formula & space group & system & method & remark & ω$_{max}$(Γ) [1/cm] & measured \\
\hline
ScSbO$_4$ & I4$_1$/amd, No. 141 & - & MACE-MPA-0 (machine-learned potential) & without LO-TO splitting & 812 & - \\
ZrSiC2 & R3m & +2.4% biaxial strain in the (0001) plane & DFT (PBEsol) & without LO-TO splitting & 753 & - \\
LuAuH2F2 & R3m & - & PET-MAD-S 1.6+D3(BJ) (machine-learned potential) & without LO-TO splitting & 1577 & - \\
Mg3Sb2 & P-3m1 & -0.5% biaxial strain in the (11-20) plane & r2SCAN meta-GGA & without LO-TO splitting & 253 & - \\
Ag5CdSn2 & Pmm2 & - & PET-MAD-S 1.6 (machine-learned potential) & without LO-TO splitting & 151 & - \\
BeGa$_2$O$_4$ & P2$_1$/m, No. 11 & - & DFT (PBE) & without LO-TO splitting & 815 & - \\
Na$_2$LiNbO$_4$ & P$\bar{6}$m2, No. 187 & - & revPBE & without LO-TO splitting & 750 & - \\
zinc-blende SiGe & F$\bar{4}$3m, No. 216 & under biaxial strain of +1% in the (001) plane & DFT-LDA & without LO-TO splitting & 407 & Si0.5Ge0.5 (diamond-type random alloy, Fd-3m): highest zone-centre phonon = 490 cm⁻¹ (film, 300 K, Raman scattering) \\